alpha-Hf, (10-10)-plane biaxial strain: -0.5% by HSEsol → volume 22 Å³ per atom [observed: unstrained Hf (P63/mmc): volume 22.38 Å³/atom (diffraction)]
KCN in Pmmn, +6.75% shear strain between [001] and [100] by DFT (LDA) → mean electronic relative permittivity 2.113, long-wavelength refractive index (mean over directions) 1.454 [observed: unstrained KCN (cubic, Fm-3m): refractive index 1.41 (at 589 nm)]
orthorhombic KLiCu<sub>2</sub>Br<sub>4</sub> in I222, +1% axial strain in the [010] direction by DFT (r2SCAN) → volume 28 Å³ per atom
In3Ga2As5 in R3m, +3% biaxial strain in the (0001) plane by N12 → volume 27 Å³ per atom
orthorhombic WRh in Pmma by DFT (PBEsol) → bulk modulus 320 GPa
Zr3Ta2AlC2 in P3m1 by SevenNet-0 (machine-learned potential) → elastic constant C44 40.80 GPa, Poisson's ratio (Hill average) 0.338, longitudinal speed of sound in a polycrystal 4.814 km/s, transverse speed of sound in a polycrystal 2.380 km/s, elastic Debye temperature 309.2 K
trigonal LiYSe<sub>2</sub> in P-3m1 by DFT (PBEsol) → mean electron mass 0.50 electron masses
tetragonal NaMg<sub>4</sub>Sb<sub>3</sub> in P4/mmm, at 2 GPa by HISS+SOC → theoretical band gap 0.7 eV
orthorhombic Mg<sub>2</sub>HfO<sub>4</sub> in Imma by DFT (PBEsol) → volume 12 Å³ per atom
SnGe12Si3 in P3m1, -1.5% biaxial strain in the (0001) plane by DFT (LDA) → energy relative to the unstrained cell 5.402 meV/atom, mean in-plane stress, positive in tension -2.598 GPa
tetragonal PbSi<sub>6</sub>C<sub>7</sub> in I-4m2 by DFT (PBEsol) → bulk modulus 201 GPa
Ba3HfZrTiO9 in P3m1, -1% biaxial strain in the (0001) plane by DFT (r2SCAN) (remark: without LO-TO splitting) → top optical phonon 805 cm⁻¹
Cd2Zn2S3Se in R3m by B1WC → theoretical smallest direct gap 2.098 eV
chalcopyrite CuBSe<sub>2</sub>, (001)-plane biaxial strain: +1.5% by DFT (PBEsol) (remark: doubtful) → static permittivity 11
orthorhombic Sn in Cmcm by GFN1-xTB (tight binding) → volume 37 Å³ per atom [observed: Sn (I41/amd): volume 27.05 Å³/atom (diffraction)]
monoclinic LaGaAl in C2/m by hybrid DFT (HSE06) → theoretical band gap 0.0 eV
orthorhombic K<sub>2</sub>NaH<sub>2</sub>F in Cmcm by r2SCAN+D4 → mean electron mass 0.94 electron masses
WN2 in P-6m2, -1.2% biaxial strain in the (10-10) plane by r2SCAN+SOC → energy relative to the unstrained cell 7.353 meV/atom, mean in-plane stress, positive in tension -10.87 GPa
trigonal PbGeSi<sub>4</sub> in P3m1 by hybrid DFT (HSE06) (remark: doubtful: it includes the strain energy of another functional's geometry) → energy of formation 0.2 eV per atom
hexagonal perovskite Ba<sub>5</sub>Ta<sub>4</sub>O<sub>15</sub>, (0001)-plane biaxial strain: +3% by DFT (r2SCAN) → lattice constant a 5.974 Å, lattice constant c 11.61 Å, density 7.640 g/cm³, mean distance to the nearest neighbour 2.109 Å, shortest distance from Ba to its first shell of neighbours 2.705 Å, longest distance from Ba to its first shell of neighbours 3.031 Å [observed: unstrained Ba5Ta4O15 (P-3m1): a = 5.79, c = 11.802 Å (powder XRD)]
tetragonal AuSb in I4/mmm by optB88-vdW → energy of formation 0.0 eV per atom
rhombohedral Cd<sub>2</sub>Zn<sub>2</sub>SeTe<sub>3</sub> in R3m by PET-OMAD-S (machine-learned potential) → bulk modulus 46 GPa
tetragonal LaTiNiAs<sub>2</sub> in I-4m2 by SCAN (remark: doubtful: it includes the strain energy of another functional's geometry) → energy of formation -1.0 eV per atom
YBi3O4Se2 in Amm2, +0.5% biaxial strain in the (001) plane by HSE12s → theoretical smallest direct gap 2.578 eV